r²SCAN+D3(BJ)-ATM gives SbSeBr in Cmc2_1 a volume of 30.2 Å³ per atom.

EAM (force field) gives TiAg3 in P63/mmc (+2% biaxial strain in the (0001) plane) an energy difference ΔE with respect to the unstrained lattice of 7.498 meV atom⁻¹ and a direction-averaged in-plane stress σip (positive for tension) of 3.198 GPa.

DFT-PBEsol predicts that Ga7P5As2 in R3m has an E_f of -0.37 eV atom⁻¹.

DFT-PBEsol gives Ti2Co3Al in Cmmm a polycrystalline longitudinal sound velocity of 6.674 km s⁻¹, a polycrystalline shear wave velocity of 3.597 km s⁻¹ and a Debye temperature derived from elastic moduli of 517.9 K.

PET-OMAD-S (machine-learned potential) predicts that Na2CdPb in F-43m has a volume of 24.8 Å³ per atom. When Na2CdPb (F-43m) is measured, the volume is 25.22 Å³/atom (diffraction).

PET-MAD-S 1.6 (machine-learned potential) predicts that BaPbTe2 in R-3m (remark: without LO-TO splitting) has a highest Γ-point phonon frequency of 104 cm-1.

DD-r²SCANH predicts that Cs2CaZn2Se3S in Cm (on the lattice of Cs2SrZn2Se3S) has a calculated band-gap energy of 3.69 eV.

DFT-HSE06 predicts that Ba2AgCuP2 in P-6m2 has a C44 of 33.90 GPa, a Hill-averaged Poisson ratio of 0.237, a polycrystalline longitudinal sound velocity of 4.315 km s⁻¹, a polycrystalline shear wave velocity of 2.534 km s⁻¹ and a Debye temperature derived from elastic moduli of 286.1 K.

PET-OMAD-S (machine-learned potential) gives Pb3CdTe4 in Pmmm (-2% biaxial strain in the (001) plane) (remark: without LO-TO splitting) a highest Γ-point phonon frequency of 115 cm-1.

DFT-r2SCAN predicts that Ag2Au in I4/mmm (on the lattice of Pd2Au) has a min. optical phonon freq. at Γ (imag. as negative) of 99.23 cm-1.

CAM-B3LYP gives Hg3CdSe4 in R3m a calculated band-gap energy of 2.18 eV.

optB88-vdW predicts that B1 BaO (+1.2% biaxial strain in the (001) plane) has an energy difference ΔE with respect to the unstrained lattice of 2.718 meV atom⁻¹ and a direction-averaged in-plane stress σip (positive for tension) of 1.700 GPa.

DFT-PBEsol predicts that Zn6S5Te in Cm (remark: doubtful) has a static relative permittivity of 9.8.

HISS predicts that YLaPdCu in F-43m (remark: without LO-TO splitting) has a highest Γ-point phonon frequency of 138 cm-1.

LAK gives Zn2SiO4 in I-42m (+1% uniaxial strain along [001]) a calculated band-gap energy of 3.41 eV. As measured, unstrained Zn2SiO4 (willemite, R-3) has a band gap of 5.4 eV.

GFN1-xTB (tight binding) predicts that BeAg2I4 in I-42m has a volume of 35.3 Å³ per atom.

HSE06+D3(BJ) predicts that Lu2IClBr4 in P1 (on the lattice of In2IClBr4) has a calculated band-gap energy of 4.23 eV.

HSE12s predicts that RbTlCuAuI4 in C2 (+1% uniaxial strain along [100], other dimensions held) has a min. optical phonon freq. at Γ (imag. as negative) of 19.37 cm-1.

MS-B86bl gives BaLaPt4 in F-43m a DOS within ~0.2 eV of EF of 0.661 states/eV per atom.

optPBE-vdW predicts that CaAg2SiS3Se in P1 has a reciprocal of the direction-averaged inverse hole effective mass of 0.424 m_e.

DFT-PBEsol predicts that AgICl6 in Fm-3m has a volume of 32.6 Å³ per atom.

vdW-DF predicts that Mg3La in Fm-3m has a DOS within ~0.2 eV of EF of 0.518 states/eV per atom and an average Fermi velocity of 5.478 10⁵ m/s.

DFT-r2SCAN predicts that AlB2-type WB2 has an a-axis lattice constant of 3.001 Å, a unit cell dimension c of 3.363 Å, a crystal density of 13.00 g/cm³, a mean distance to the closest neighbouring atom of 1.960 Å and a mean W–neighbor distance (12 nearest neighbors) of 2.415 Å. Experiment gives WB2 (P6/mmm) a = 3.02, c = 3.05 Å (AlB2 type). Experiment gives WB2 (phase not stated) a density of 13 g/cm³.

DFT-r2SCAN gives Al2BNP2 in Cm a volume of 13.9 Å³ per atom.